Relaxed structures from a DFT study of InGaZnO4 (R3m) with As on 11.1% of the In sites (1.4×10²¹ cm⁻³); crystal with Ga and Zn in separate layers, periodic array of neutral dopants, at the undoped r2SCAN lattice

They can include metastable forms, forms that only their symmetry keeps from distorting, and reference structures, such as a clean host or a free molecule. Many lattices were held, and may come from another functional.

A doped cell (1 As, 9 Ga, 8 In, 36 O and 9 Zn atoms), relaxed in r2SCAN on the undoped crystal's lattice:
63
Lattice="-4.966 8.6013 0 9.932 0 0 4.966 -0.9557 -8.5883" pbc="T T T"
Zn 0.006 7.644 -8.587
Zn 3.298 7.643 -8.583
O 8.265 0.954 -8.053
O 3.298 3.834 -8.057
O 9.942 3.835 -8.055
O 4.976 0.954 -8.049
O 11.586 0.962 -8.038
O 6.623 3.813 -8.036
O 1.651 6.693 -8.021
O 4.959 6.697 -8.04
O 8.279 6.698 -8.037
Ga 4.968 0.958 -6.066
Ga 8.273 0.959 -6.067
Ga 11.586 0.969 -6.062
O 3.332 1.919 -6.119
O 9.909 1.92 -6.119
Ga 3.311 3.826 -6.071
Ga 6.621 3.824 -6.064
Ga 9.93 3.827 -6.07
O 1.655 4.781 -6.086
O 4.971 4.77 -6.112
O 8.271 4.774 -6.103
Ga 1.654 6.695 -6.056
Ga 4.962 6.692 -6.056
Ga 8.275 6.695 -6.055
O 0.002 7.659 -6.089
O 3.303 7.661 -6.099
O 6.618 7.651 -6.079
O 6.621 1.913 -6.046
O 1.658 1.091 -4.151
O 4.951 0.949 -4.09
O 8.29 0.949 -4.094
O 0.001 3.825 -4.12
O 3.311 3.826 -4.121
O 6.621 3.844 -4.091
O -1.579 6.643 -4.122
O 4.874 6.631 -4.133
O 1.656 6.69 -4.111
In 3.297 1.917 -3.055
In 9.946 1.912 -3.053
In 4.95 4.784 -3.052
In 6.622 1.912 -3.042
In 1.657 4.778 -3.046
In 8.295 4.781 -3.05
In 0.002 7.633 -3.045
In 3.316 7.634 -3.044
As 6.634 7.628 -2.971
O 3.194 -0.077 -1.995
O 10.037 -0.064 -1.991
O 6.621 -0.003 -1.98
O 1.656 2.872 -1.981
O 4.961 2.872 -1.986
O 8.281 2.871 -1.984
O 0.006 5.731 -1.971
O 3.306 5.731 -1.97
O 6.626 5.893 -2.005
Zn 6.619 0.005 0
Zn -1.651 2.87 -0.004
Zn 1.654 2.871 -0.024
Zn 4.96 2.871 -0.005
Zn 0.005 5.735 -0.002
Zn 3.305 5.737 -0.003
Zn -3.312 5.755 0.001

A doped cell at another concentration (Ga4In3Zn4AsO16), relaxed in r2SCAN on the undoped crystal's lattice:
{"group": "R3m", "cell": {"a": 6.621, "c": 25.765}, "sites": [["As", "3a", 0, 0, 0.7833], ["Ga", "3a", 0, 0, 0.5685], ["Ga", "9b", 0.0005, 0.5002, 0.5687], ["In", "9b", 0.0008, 0.5004, 0.785], ["O", "3a", 0, 0, 0.0769], ["O", "3a", 0, 0, 0.4924], ["O", "3a", 0, 0, 0.6449], ["O", "3a", 0, 0, 0.9038], ["O", "9b", 0.001, 0.5005, 0.4927], ["O", "9b", 0.1667, 0.3334, 0.2356], ["O", "9b", 0.1672, 0.3343, 0.9787], ["O", "9b", 0.1686, 0.3371, 0.4105], ["Zn", "3a", 0, 0, 0.0002], ["Zn", "9b", 0.167, 0.3339, 0.3337]]}

A doped cell at another concentration (1 As, 4 Ga, 3 In, 16 O and 4 Zn atoms), relaxed in r2SCAN on the undoped crystal's lattice:
28
Lattice="-3.3106 5.7342 0 6.6213 0 0 0 -3.8228 -8.5883" pbc="T T T"
Zn 4.942 -0.935 -8.534
O 1.662 0.959 -8.091
O 0.007 -1.908 -8.046
O 3.258 -1.911 -8.018
O -1.675 1.012 -8.018
O 4.978 -0.956 -6.18
Ga -0.009 -1.899 -6.068
Ga 3.298 -1.885 -6.065
O 1.624 -0.903 -6.059
Ga -1.677 0.965 -6.066
Ga 1.62 0.983 -6.103
O -0.006 1.923 -6.087
O 3.255 1.922 -6.059
O 3.353 -1.791 -4.174
O 4.892 0.872 -4.174
O 3.32 3.825 -4.105
O 1.586 1.004 -4.017
In 4.992 -0.962 -3.098
In 1.737 -1.036 -3.031
As 0.233 1.786 -2.979
In 3.428 1.893 -3.032
O 3.377 -0.03 -1.975
O 0.104 0.114 -2.027
O 1.616 2.733 -2.028
O -1.871 2.999 -1.849
Zn 0 0.024 -0.021
Zn 3.297 0.016 -0.014
Zn 1.64 2.866 -0.023

A doped cell (1 As, 9 Ga, 8 In, 36 O and 9 Zn atoms), relaxed in r2SCAN on the undoped crystal's lattice:
63
Lattice="-4.966 8.6013 0 9.932 0 0 4.966 -0.9557 -8.5883" pbc="T T T"
Zn 4.985 -0.952 -8.567
Zn 8.258 -0.952 -8.567
Zn 11.587 4.743 -8.582
Zn 4.959 4.769 -8.583
Zn 8.283 4.769 -8.583
O 11.587 0.946 -8.048
O 4.957 0.973 -8.042
O 8.286 0.973 -8.042
O 3.32 3.79 -8.006
O 6.621 3.812 -8.042
O 9.923 3.79 -8.006
O 1.655 6.663 -8.042
O 4.951 6.694 -8.047
O 8.292 6.694 -8.047
Ga 11.587 0.912 -6.093
Ga 4.962 0.958 -6.063
Ga 8.281 0.958 -6.063
O 6.621 1.9 -6.072
Ga 3.309 3.816 -6.054
Ga 6.621 3.817 -6.069
Ga 9.933 3.816 -6.054
O 1.655 4.774 -6.082
O 4.968 4.768 -6.108
O 8.275 4.768 -6.108
Ga 1.655 6.686 -6.066
Ga 4.949 6.681 -6.055
Ga 8.294 6.681 -6.055
O 6.621 7.623 -6.098
O 0.017 7.663 -6.127
O 3.294 7.663 -6.127
O 3.282 1.886 -6.01
O 9.961 1.886 -6.01
O 4.955 0.951 -4.095
O 8.287 0.951 -4.095
O 0 3.845 -4.106
O 3.311 3.845 -4.106
O 6.621 3.819 -4.128
O -1.544 6.671 -4.146
O 1.655 6.697 -4.122
O 4.854 6.671 -4.146
O 1.655 0.854 -4.034
In 3.33 1.966 -3.054
In 9.913 1.966 -3.054
In 0 7.64 -3.053
In 3.311 7.64 -3.053
In 6.621 1.924 -3.046
In 1.655 4.807 -3.028
In 4.99 4.823 -3.035
In 8.252 4.823 -3.035
As 6.621 7.848 -2.965
O 3.173 0.025 -1.999
O 6.621 -0.001 -1.988
O 10.069 0.025 -1.999
O 1.655 2.877 -1.999
O 4.963 2.86 -1.991
O 8.28 2.86 -1.991
O 0.002 5.754 -1.962
O 3.309 5.754 -1.962
O 6.621 5.568 -1.907
Zn 1.655 2.87 -0.023
Zn 4.975 2.869 -0.035
Zn 8.267 2.869 -0.035
Zn 1.655 8.579 -0.011
